DFT results

Ti$_{2}$SnO$_{6}$ [C2, No. 5]; DFT (PBE); average volume per atom 20 Å³/atom
BaSrZrTiO6 [F-43m]; rigid-ion Morse (force field); average volume per atom 13 Å³/atom
CoIrGeSi [P2$_{1}$, No. 4]; DFT (PBE); average volume per atom 13 Å³/atom
CdSnS3 [R-3]; DFT (PBE); average volume per atom 23 Å³/atom
α-Ga$_{2}$O$_{3}$ [R$\bar{3}$c, No. 167]; DFT (PBE); average volume per atom 10 Å³/atom; vs observed: Ga2O3 (C2/m): volume = 10.44 Å³/atom (273 K, diffraction)
FeNi [C2/m, No. 12]; EAM (force field); average volume per atom 11 Å³/atom; vs observed: FeNi (P4/mmm): volume = 11.49 Å³/atom (diffraction)
α-SnO; PBE+D3(BJ); average volume per atom 18 Å³/atom; vs observed: volume = 17.46 Å³/atom (diffraction)
NbTa$_{5}$N$_{6}$ [P$\bar{6}$2m, No. 189]; PET-MAD-S 1.6 (machine-learned potential); average volume per atom 11 Å³/atom
AuAgNa$_{6}$O$_{2}$ [Fm$\bar{3}$m, No. 225]; SevenNet-l3i5+D3(BJ) (machine-learned potential); average volume per atom 19 Å³/atom
InHClF [Pmmm]; DFT (PBE); average volume per atom 20 Å³/atom
Sc2AlGaO6 [R3]; DFT-LDA; average volume per atom 10 Å³/atom
La$_{2}$Zn$_{4}$C$_{2}$AsP [P4mm, No. 99]; MACE-MPA-0 (machine-learned potential); average volume per atom 19 Å³/atom
rock-salt ScC [Fm-3m]; DFT (PBEsol); average volume per atom 12 Å³/atom
ordered PbTe$_{0.5}$Se$_{0.5}$ [P4/mmm, No. 123]; DFT-LDA; average volume per atom 30 Å³/atom
GeTiO$_{3}$ [R$\bar{3}$, No. 148]; DFT (PBEsol); average volume per atom 14 Å³/atom
Nb$_{3}$O$_{7}$F [Cmmm, No. 65]; DFT (PBE); average volume per atom 12 Å³/atom
NiCu$_{6}$Ti [Pmm2, No. 25]; DFT-LDA; average volume per atom 11 Å³/atom
AgAsO$_{2}$ [C2, No. 5]; SevenNet-l3i5+D3(BJ) (machine-learned potential); average volume per atom 16 Å³/atom
diamond-cubic Ge [Fd$\bar{3}$m, No. 227]; DFT (PBE); average volume per atom 24 Å³/atom; vs observed: volume = 22.63 Å³/atom (298 K, diffraction)
RuMoRbAs$_{2}$ [I$\bar{4}$m2, No. 119]; MACE-MPA-0 (machine-learned potential); average volume per atom 24 Å³/atom
L10 PdCo; SevenNet-0 (machine-learned potential); average volume per atom 13 Å³/atom
SnSSe [C2/m, No. 12]; PET-OMAD-S+D3(BJ) (machine-learned potential); average volume per atom 22 Å³/atom
CdTeMoO$_{6}$ [P$\bar{4}$2$_{1}$m, No. 113]; PBE+D3(BJ); average volume per atom 14 Å³/atom; vs observed: volume = 14.05 Å³/atom (diffraction)
Al$_{2}$Fe$_{3}$Si$_{3}$ [P$\bar{1}$, No. 2]; CHGNet 0.3.0 (machine-learned potential); average volume per atom 12 Å³/atom; vs observed: volume = 12.54 Å³/atom (293 K, diffraction)